{"compound": "C24H26N4O14Zn", "space_group": "P-1, #2", "method": "r2SCAN+rVV10 shifted to the HSE06 gap", "refractive index for 589 nm light polarised at an angle of 15° to the b-axis": 1.53, "refractive index at 589 nm for light polarized at 25° to a": 1.91, "refractive index at 589 nm at 21° to the c axis": 2.07}
{"compound": "La5Ru3Zn2", "space_group": "I213, #199", "method": "DFT (r2SCAN)", "n(La 5d) per atom summed over filled states": 2.3, "normalized first moment of the occupied La 5d projected density of states about E_F [eV]": -1.90, "n(La 4f) per atom summed over filled states": 0.2, "normalized first moment of the occupied La 4f projected density of states about E_F [eV]": -1.48, "n(Ru 4d) per atom summed over filled states": 7.5, "normalized first moment of the occupied Ru 4d projected density of states about E_F [eV]": -1.86}
{"compound": "LiFeMo2O8", "space_group": "P-1, #2", "method": "r2SCAN+U", "Mo–O nearest-neighbor distance [Å]": 1.71, "Fe–O nearest-neighbor distance [Å]": 1.96, "Li–O nearest-neighbor distance [Å]": 1.98}
{"compound": "Ca5PdPt4", "space_group": "P4/mmm, #123", "method": "DFT (r2SCAN)", "L*": 87, "a* coordinate in CIELAB color space": 2, "b* value": 9, "C*_ab": 9}
{"compound": "NaBi", "space_group": "P4/mmm", "method": "r2SCAN+rVV10", "L*": 88, "a* coordinate in CIELAB color space": 0.00, "b* value": -1, "C*_ab": 1}
{"compound": "Cu6MgOF11", "space_group": "P1, #1", "method": "r2SCAN+U", "formation energy per atom [eV atom⁻¹]": -1.93}
{"compound": "Ag2PbZrCl8", "space_group": "P-1, #2", "method": "r2SCAN+rVV10", "Zr NQCC (absolute value) [MHz]": 22.9, "highest Zr NQR frequency [MHz]": 6.44}
{"compound": "Cd2PaVO6", "space_group": "R3, #146", "method": "DFT (r2SCAN)", "N_V (300 K) [cm^-3]": 2.6e+20, "valence-band separation E_v1 − E_v2 within the VBM spin channel [eV]": 0.14, "splitting between the highest spin-up and highest spin-down valence states [eV]": 2.48}
{"compound": "Sc2AlCrS6", "space_group": "R3, #146", "method": "r2SCAN shifted to the HSE06 gap", "long-wavelength index of refraction": 2.72, "electronic dielectric constant": 7.41, "index of refraction n for 589 nm light": 3.00, "Δn(λ → ∞)": 0.029, "refractive-index anisotropy at 589 nm": 0.054, "lowest photon energy with direct absorption coefficient α_dir ≥ 1 μm⁻¹ [eV]": 2.52}
{"compound": "Cs3Rb2KI6", "space_group": "C2/m", "method": "r2SCAN+rVV10", "effective hole mass parallel to b [m_e]": 2.7, "m* of holes at 13° from the c-axis [m_e]": 2.8, "hole effective mass at 13° from the normal to the bc plane [m_e]": 3.0}
{"compound": "Na3CrNp2N6", "space_group": "C2/m, #12", "system": "237Np Mössbauer spectrum", "method": "DFT (r2SCAN)", "Np Mössbauer isomer shift with respect to NpAl2 [mm/s]": -49}
{"compound": "ZrInBi", "space_group": "P4/nmm, #129", "method": "r2SCAN+rVV10", "unscreened Drude plasma frequency ħω_p [eV]": 4.06, "smallest eigenvalue of the unscreened plasma frequency tensor [eV]": 3.35, "first (lowest) plasmon energy [eV]": 13.75, "−ε_1/ε_2 at 633 nm": 0.06, "solar absorptivity of the opaque material [%]": 39, "visible light transmission (VLT) through a 10 nm film [%]": 15}
{"compound": "La3PS2", "space_group": "P-3m1", "method": "r2SCAN+rVV10", "Bader volume averaged over La sites [Å^3]": 22.5, "Bader volume averaged over P sites [Å^3]": 31.3, "Bader volume averaged over S sites [Å^3]": 28.8}
{"compound": "C18H17NO4", "space_group": "P-1, #2", "method": "r2SCAN+rVV10", "average partial charge on carbon by Bader partitioning [e]": 0.29, "average partial charge on hydrogen by Bader partitioning [e]": 0.06, "average partial charge on oxygen by Bader partitioning [e]": -1.19, "average partial charge on nitrogen by Bader partitioning [e]": -1.38}
{"compound": "Ba3Ag5", "space_group": "Cmcm", "method": "DFT (r2SCAN)", "Bader volume averaged over Ba sites [Å^3]": 30.7, "Bader volume averaged over Ag sites [Å^3]": 32.0}
{"compound": "CaNiRhSi2", "space_group": "I-4m2, #119", "method": "DFT (r2SCAN)", "bulk modulus B_0 [GPa]": 121}
{"compound": "TlGeAsO6", "space_group": "P312, #149", "method": "r2SCAN shifted to the HSE06 gap", "RI at 589 nm (polarization ⊥ c)": 2.13, "RI at 589 nm (along c)": 2.17}
{"compound": "BaCu2CoSe4", "space_group": "Ama2, #40", "method": "DFT (r2SCAN)", "DOS(E_F) [per eV per atom]": 0.61}
{"compound": "LiTlThCl6", "space_group": "P-31c, #163", "method": "r2SCAN+rVV10 shifted to the HSE06 gap", "long-wavelength index of refraction": 1.76, "electronic dielectric constant": 3.10, "index of refraction n for 589 nm light": 1.79, "Δn(λ → ∞)": 0.003, "refractive-index anisotropy at 589 nm": 0.003, "Abbe number": 35}
{"compound": "Ca2Sc2CBi2", "space_group": "I4/mmm, #139", "method": "DFT (r2SCAN)", "Bi NQCC (absolute value) [MHz]": 43.4, "highest Bi NQR frequency [MHz]": 7.24}
{"compound": "Ni2Ru4Pt3", "space_group": "C2/m", "method": "DFT (r2SCAN)", "total magnetic moment per atom [Bohr magnetons per atom]": 0.00}
{"compound": "YPd6Sn4", "space_group": "P-6m2, #187", "method": "DFT (r2SCAN)", "L*": 78, "a* coordinate in CIELAB color space": -4, "b* value": 7, "C*_ab": 8}
{"compound": "Rb3PbCr2Cl9", "space_group": "C2, #5", "method": "hybrid DFT (HSE06)", "magnitude of the largest Cr magnetic moment within atomic spheres [μB]": 3.44}
{"compound": "BaMgIn6", "space_group": "P4/mmm, #123", "method": "DFT (r2SCAN)", "mass per unit volume [g cm⁻³]": 6.09}
{"compound": "BaZnV2O7 (barium zinc divanadate)", "space_group": "P21/c, #14", "method": "DFT (r2SCAN)", "computed VBM–CBM gap [eV]": 3.52}
{"compound": "C12H22Cl2CoN2O12", "space_group": "P-1, #2", "method": "r2SCAN+U+rVV10", "n(C 2p) per atom summed over filled states": 2.6, "centre of gravity of the occupied C 2p states with respect to the top of the valence band [eV]": -5.62, "n(O 2p) per atom summed over filled states": 4.9, "centre of gravity of the occupied O 2p states with respect to the top of the valence band [eV]": -4.09, "n(Cl 3p) per atom summed over filled states": 5.0, "centre of gravity of the occupied Cl 3p states with respect to the top of the valence band [eV]": -3.45}
{"compound": "Na4SiSe4", "space_group": "Pnma, #62", "method": "r2SCAN+rVV10", "elastic stiffness C11 [GPa]": 29.1, "elastic stiffness C12 [GPa]": 16.1, "elastic stiffness C13 [GPa]": 15.2, "elastic stiffness C22 [GPa]": 38.7, "elastic stiffness C23 [GPa]": 18.3, "elastic stiffness C33 [GPa]": 38.9}
{"compound": "CsHSO4 (caesium hydrogen sulphate)", "space_group": "P21/c, #14", "method": "DFT (r2SCAN)", "atomic volume [Å^3/atom]": 16.6, "lab value": "volume = 16.35 Å³/atom (diffraction)"}
{"compound": "La6In5Bi", "space_group": "Immm, #71", "method": "DFT (r2SCAN)", "La 5d projected DOS at the Fermi level (states/eV per La atom)": 0.81, "La 4f projected DOS at the Fermi level (states/eV per La atom)": 0.12, "In 5s projected DOS at the Fermi level (states/eV per In atom)": 0.047, "In 5p projected DOS at the Fermi level (states/eV per In atom)": 0.41, "Bi 6s projected DOS at the Fermi level (states/eV per Bi atom)": 0.052, "Bi 6p projected DOS at the Fermi level (states/eV per Bi atom)": 0.26}
{"compound": "K2DyTmSe4", "space_group": "P2/m, #10", "method": "r2SCAN+rVV10", "atomic volume [Å^3/atom]": 28.0}
{"compound": "CaPb2As2O6", "space_group": "C2/m, #12", "method": "DFT (r2SCAN)", "hole effective mass at 4 degrees from the direction perpendicular to the ab plane [m_e]": 0.38, "hole effective mass m_h* at 4° from [100] [m_e]": 2.6, "effective hole mass parallel to b [m_e]": 3.8}
{"compound": "CoGa2TeO8", "space_group": "Cmmm, #65", "method": "r2SCAN+U", "maximum sphere-projected spin moment [μB]": 0.81}